| compound | symmetry | theory | result | measured |
|---|---|---|---|---|
| Sc4C2BiS | P-6m2 | DFT-r2SCAN | unscreened plasma energy of free electrons 3.35 eV; least unscreened plasma energy over polarisations 0.89 eV; lowest plasmon 14.28 eV; sunlight absorbed by an opaque piece 54 %; daylight through a 10 nm film 35 %; width of hyperbolic range 0.00 eV | - |
| ThCoGa | P-62m | DFT-r2SCAN | unscreened plasma energy of free electrons 3.15 eV; least unscreened plasma energy over polarisations 2.74 eV; lowest plasmon 15.09 eV; sunlight absorbed by an opaque piece 40 %; daylight through a 10 nm film 19 %; width of hyperbolic range 0.00 eV | - |
| Pr<sub>3</sub>MnBi<sub>5</sub> | P6<sub>3</sub>/mcm | r2SCAN+rVV10 | unscreened plasma energy of free electrons 3.33 eV; least unscreened plasma energy over polarisations 2.22 eV; lowest plasmon 14.37 eV; sunlight absorbed by an opaque piece 44 %; daylight through a 10 nm film 21 %; width of hyperbolic range 0.00 eV | - |
| Ag<sub>3</sub>Zn<sub>8</sub> | C2/m | DFT-r2SCAN | unscreened plasma energy of free electrons 7.86 eV; least unscreened plasma energy over polarisations 6.72 eV; lowest plasmon 10.97 eV; plasmonic quality −ε1/ε2 at 633 nm 1.1; sunlight absorbed by an opaque piece 19 %; daylight through a 10 nm film 17 % | - |
| Hf<sub>3</sub>WAl<sub>8</sub> | R3m | DFT-r2SCAN | unscreened plasma energy of free electrons 3.39 eV; least unscreened plasma energy over polarisations 3.33 eV; lowest plasmon 17.39 eV; sunlight absorbed by an opaque piece 43 %; daylight through a 10 nm film 18 %; width of hyperbolic range 0.00 eV | - |
| Ti8PtAg3 | P4/mmm | DFT-r2SCAN | unscreened plasma energy of free electrons 3.43 eV; least unscreened plasma energy over polarisations 2.78 eV; lowest plasmon 11.17 eV; plasmonic quality −ε1/ε2 at 633 nm 0.05; sunlight absorbed by an opaque piece 40 %; daylight through a 10 nm film 16 % | - |
| Nb<sub>2</sub>RhIr | P4/mmm | DFT-r2SCAN | unscreened plasma energy of free electrons 7.68 eV; lowest plasmon 12.62 eV; sunlight absorbed by an opaque piece 35 %; daylight through a 10 nm film 12 %; width of hyperbolic range 0.00 eV; mean interband ε2 from 800 to 2500 nm 20 | - |
| ErFe2Ge2 | I4/mmm | DFT-r2SCAN | unscreened plasma energy of free electrons 3.95 eV; least unscreened plasma energy over polarisations 3.73 eV; lowest plasmon 16.70 eV; plasmonic quality −ε1/ε2 at 633 nm 0.05; sunlight absorbed by an opaque piece 48 %; daylight through a 10 nm film 32 % | - |
| CeCu2Ge2 | I4/mmm | DFT-r2SCAN | unscreened plasma energy of free electrons 3.27 eV; lowest plasmon 15.32 eV; sunlight absorbed by an opaque piece 45 %; daylight through a 10 nm film 26 %; mean interband ε2 from 800 to 2500 nm 39 | CeCu2Ge2 (I4/mmm): plasma energy = 5.28 eV (film, 295 K, FTIR transmission up to 7000 cm-1) |
| Co2Si2Tm | I4/mmm | DFT-r2SCAN | unscreened plasma energy of free electrons 4.13 eV; least unscreened plasma energy over polarisations 3.52 eV; lowest plasmon 17.82 eV; plasmonic quality −ε1/ε2 at 633 nm 0.23; sunlight absorbed by an opaque piece 44 %; daylight through a 10 nm film 38 % | - |
| Sc<sub>5</sub>MgAg<sub>4</sub> | P4/mmm | DFT-r2SCAN | unscreened plasma energy of free electrons 4.53 eV; least unscreened plasma energy over polarisations 4.06 eV; lowest plasmon 11.20 eV; plasmonic quality −ε1/ε2 at 633 nm 0.35; sunlight absorbed by an opaque piece 43 %; daylight through a 10 nm film 44 % | - |
| PdAgAuAl | P4mm | DFT-r2SCAN | unscreened plasma energy of free electrons 7.28 eV; plasmonic quality −ε1/ε2 at 633 nm 2.0; sunlight absorbed by an opaque piece 24 %; daylight through a 10 nm film 41 %; width of hyperbolic range 0.00 eV; mean interband ε2 from 800 to 2500 nm 35 | - |
| NiPdNbTe<sub>3</sub> | P2<sub>1</sub>/m | r2SCAN+rVV10 | unscreened plasma energy of free electrons 2.12 eV; least unscreened plasma energy over polarisations 0.90 eV; lowest plasmon 17.22 eV; sunlight absorbed by an opaque piece 56 %; daylight through a 10 nm film 30 %; width of hyperbolic range 0.08 eV | - |
| hexagonal Laves phase MoBe<sub>2</sub> | - | DFT-r2SCAN | unscreened plasma energy of free electrons 3.81 eV; least unscreened plasma energy over polarisations 3.38 eV; lowest plasmon 8.02 eV; plasmonic quality −ε1/ε2 at 633 nm 0.06; sunlight absorbed by an opaque piece 39 %; daylight through a 10 nm film 16 % | - |
| Hf<sub>2</sub>Sb<sub>3</sub>Te | Cm | r2SCAN+rVV10 | unscreened plasma energy of free electrons 3.01 eV; least unscreened plasma energy over polarisations 2.48 eV; lowest plasmon 17.63 eV; sunlight absorbed by an opaque piece 53 %; daylight through a 10 nm film 22 %; width of hyperbolic range 0.00 eV | - |
| Ni2Ga2Ge | P-3m1 | DFT-r2SCAN | unscreened plasma energy of free electrons 5.12 eV; least unscreened plasma energy over polarisations 3.80 eV; lowest plasmon 16.47 eV; plasmonic quality −ε1/ε2 at 633 nm 0.07; sunlight absorbed by an opaque piece 43 %; daylight through a 10 nm film 24 % | - |
| Sr<sub>2</sub>Pd<sub>4</sub>InBi<sub>3</sub> | P-4m2 | r2SCAN+rVV10 | unscreened plasma energy of free electrons 4.37 eV; least unscreened plasma energy over polarisations 3.20 eV; lowest plasmon 11.10 eV; plasmonic quality −ε1/ε2 at 633 nm 0.92; sunlight absorbed by an opaque piece 39 %; daylight through a 10 nm film 53 % | - |
| CsCl-type PbSe | - | r2SCAN+rVV10 | unscreened plasma energy of free electrons 2.81 eV; lowest plasmon 0.69 eV; width of clear window above plasmon 0.00 eV; sunlight absorbed by an opaque piece 57 %; daylight through a 10 nm film 20 %; mean interband ε2 from 800 to 2500 nm 3.7 | - |
| Hf6PtZn5 | Immm | DFT-r2SCAN | unscreened plasma energy of free electrons 2.61 eV; least unscreened plasma energy over polarisations 2.27 eV; lowest plasmon 15.94 eV; sunlight absorbed by an opaque piece 43 %; daylight through a 10 nm film 22 %; width of hyperbolic range 0.00 eV | - |
| YMgGa3 | Cmcm | DFT-r2SCAN | unscreened plasma energy of free electrons 4.36 eV; least unscreened plasma energy over polarisations 3.16 eV; lowest plasmon 13.76 eV; sunlight absorbed by an opaque piece 46 %; daylight through a 10 nm film 27 %; width of hyperbolic range 0.00 eV | - |
| Zr<sub>6</sub>PdSb<sub>2</sub> | P-62m | DFT-r2SCAN | unscreened plasma energy of free electrons 3.21 eV; least unscreened plasma energy over polarisations 1.79 eV; lowest plasmon 16.54 eV; sunlight absorbed by an opaque piece 44 %; daylight through a 10 nm film 24 %; width of hyperbolic range 0.00 eV | - |
| Mg3NiPd2In3 | P-62m | DFT-r2SCAN | unscreened plasma energy of free electrons 5.61 eV; least unscreened plasma energy over polarisations 5.25 eV; lowest plasmon 12.19 eV; plasmonic quality −ε1/ε2 at 633 nm 0.87; sunlight absorbed by an opaque piece 29 %; daylight through a 10 nm film 30 % | - |
| AcPtSn<sub>2</sub> | Cmcm | DFT-r2SCAN | unscreened plasma energy of free electrons 4.17 eV; least unscreened plasma energy over polarisations 2.84 eV; lowest plasmon 12.20 eV; sunlight absorbed by an opaque piece 45 %; daylight through a 10 nm film 28 %; width of hyperbolic range 0.00 eV | - |
| YCu4Ge2 | P42/mnm | DFT-r2SCAN | unscreened plasma energy of free electrons 4.00 eV; least unscreened plasma energy over polarisations 3.31 eV; lowest plasmon 16.16 eV; plasmonic quality −ε1/ε2 at 633 nm 0.08; sunlight absorbed by an opaque piece 40 %; daylight through a 10 nm film 29 % | - |
| MgAu<sub>8</sub>In<sub>2</sub> | Immm | DFT-r2SCAN | unscreened plasma energy of free electrons 6.64 eV; least unscreened plasma energy over polarisations 6.03 eV; plasmonic quality −ε1/ε2 at 633 nm 1.7; sunlight absorbed by an opaque piece 21 %; daylight through a 10 nm film 35 %; width of hyperbolic range 0.00 eV | - |
| CaMg<sub>2</sub>In<sub>3</sub> | P6<sub>3</sub>/mmc | DFT-r2SCAN | unscreened plasma energy of free electrons 4.52 eV; least unscreened plasma energy over polarisations 3.70 eV; lowest plasmon 11.28 eV; plasmonic quality −ε1/ε2 at 633 nm 1.2; sunlight absorbed by an opaque piece 23 %; daylight through a 10 nm film 19 % | - |
| ZrCuGeAs | P4/nmm | DFT-r2SCAN | unscreened plasma energy of free electrons 4.90 eV; least unscreened plasma energy over polarisations 3.32 eV; lowest plasmon 17.85 eV; plasmonic quality −ε1/ε2 at 633 nm 0.03; sunlight absorbed by an opaque piece 39 %; daylight through a 10 nm film 20 % | - |
| Hf<sub>3</sub>Co<sub>2</sub>Ir | Cmmm | DFT-r2SCAN | unscreened plasma energy of free electrons 4.03 eV; least unscreened plasma energy over polarisations 3.33 eV; lowest plasmon 16.27 eV; sunlight absorbed by an opaque piece 50 %; daylight through a 10 nm film 29 %; width of hyperbolic range 0.00 eV | - |
| ordered Hf<sub>0.3</sub>Zr<sub>0.7</sub> | Immm | DFT-r2SCAN | unscreened plasma energy of free electrons 3.63 eV; least unscreened plasma energy over polarisations 3.35 eV; lowest plasmon 16.65 eV; plasmonic quality −ε1/ε2 at 633 nm 0.07; sunlight absorbed by an opaque piece 39 %; daylight through a 10 nm film 21 % | - |
| V<sub>6</sub>MoIr | Amm2 | DFT-r2SCAN | unscreened plasma energy of free electrons 5.14 eV; least unscreened plasma energy over polarisations 4.65 eV; lowest plasmon 11.06 eV; plasmonic quality −ε1/ε2 at 633 nm 0.15; sunlight absorbed by an opaque piece 35 %; daylight through a 10 nm film 17 % | - |
| Ni<sub>2</sub>IrZn<sub>3</sub> | P-3m1 | DFT-r2SCAN | unscreened plasma energy of free electrons 4.70 eV; least unscreened plasma energy over polarisations 4.28 eV; lowest plasmon 14.45 eV; plasmonic quality −ε1/ε2 at 633 nm 0.33; sunlight absorbed by an opaque piece 38 %; daylight through a 10 nm film 27 % | - |
| Sc<sub>2</sub>Mg<sub>3</sub>Al<sub>3</sub> | P-6m2 | DFT-r2SCAN | unscreened plasma energy of free electrons 4.03 eV; least unscreened plasma energy over polarisations 3.96 eV; lowest plasmon 13.57 eV; plasmonic quality −ε1/ε2 at 633 nm 0.27; sunlight absorbed by an opaque piece 38 %; daylight through a 10 nm film 21 % | - |